Calculated properties

formula, space group, system, measured, theory, remark, result
FrCs2K3Br6, C2/m, -, -, DFT (PBEsol), -, conduction-band effective mass 0.36 mₑ
Ca2MgSe3, P-3m1, in the Ca2MgS3 lattice, -, GW (G₀W₀@r2SCAN), -, theoretical band gap Eg 3.5 eV
Al2InRh3, P4/mmm, -, -, PET-OMat-S (machine-learned potential), -, c44 79.75 GPa; Voigt-Reuss-Hill Poisson ratio ν_VRH 0.305; longitudinal sound velocity vl (polycrystalline) 5.475 km s⁻¹; isotropic aggregate VS 2.900 km s⁻¹; Debye temperature (elastic) 393.9 K
Ir3V, Pm-3m, at 9 GPa, -, DFT (LDA), -, density of electronic states g(E) within roughly 0.2 eV on either side of the Fermi level 0.554 states/eV per atom; mean Fermi velocity ⟨vF⟩ 4.784 10⁵ m/s
antifluorite dipotassium telluride, -, +4.5% axial strain in the [001] direction, -, PET-MAD-S 1.6 (machine-learned potential), -, energy relative to the unstrained structure 5.743 meV per atom; uniaxial tensile stress (negative in compression) 0.938 GPa
AlBaGaTe4, P4/nbm, -, -, DFT (PBEsol), -, bulk modulus 25 GPa
AgRbS4Sb2, C2, -, -, MS2, -, theoretical band gap Eg 1.3 eV
GeIrMoSi, P4mm, -, -, hybrid DFT (HSE06), without LO-TO splitting, highest-frequency Γ mode without LO–TO splitting 339 cm^-1
BeP3SbSi2Zn, P1, -, -, hybrid DFT (HSE06), -, ΔEf -0.3 eV atom⁻¹
AlGaO4Zn, I-4, -, -, DFT (PBEsol), -, ΔEf -2.1 eV atom⁻¹
chalcopyrite ZnSnP2, I-42d, -, -, PET-OMat-S+D3(BJ) (machine-learned potential), -, atomic volume 22 Å³/atom
CdHg2Zn2S5, R3m, -, -, r2SCAN+D3(BJ), -, conduction-band effective mass 0.11 mₑ
pyrite-type tin(IV) oxide, Pa-3, -, "SnO2 (rutile, P42/mnm): highest zone-centre phonon 782 cm⁻¹ (single crystal, B2g)", hybrid DFT (HSE06), without LO-TO splitting, highest-frequency Γ mode without LO–TO splitting 670 cm^-1
delafossite copper(I) gallium oxide, R-3m, -, volume 11.32 Å³/atom (diffraction), hybrid DFT (HSE06), -, atomic volume 11 Å³/atom
Sc3PdAg2, P4/mmm, -, -, TM, -, atomic volume 19 Å³/atom
Cu2SiTe2S, Cm, -, -, DFT (PBEsol), -, atomic volume 22 Å³/atom
Ca4ClIN2, P-6m2, -2% axial strain in the [11-20] direction, -, PET-OMat-S (machine-learned potential), without LO-TO splitting, highest-frequency Γ mode without LO–TO splitting 481 cm^-1
Al4BaS4Se4Sr, C222, at 4 GPa, -, TASK, -, theoretical band gap Eg 5.0 eV
NbNi4, I4/m, in the NbPt4 lattice, -, DFT (PBEsol), without LO-TO splitting, highest-frequency Γ mode without LO–TO splitting 118 cm^-1
Ga2SSe, P3m1, +0.5% axial strain in the [1-100] direction, -, r2SCAN+D3(BJ), -, atomic volume 23 Å³/atom
AgAu3Zn4, R-3m, at 10 GPa, -, DFT (PBEsol), -, atomic volume 14 Å³/atom
AcLaRb2Se4, P2/m, -, -, DFT (PBEsol), -, theoretical direct band gap 2.267 eV
HgSbAs, R3m, -, -, PET-OMat-S (machine-learned potential), doubtful: it relaxed to a cell whose proportions differ from the given one's by over 8%, ΔEf 0.0 eV atom⁻¹
Ge4HfLu, Pm, -, -, rev-vdW-DF2, -, density of electronic states g(E) within roughly 0.2 eV on either side of the Fermi level 0.284 states/eV per atom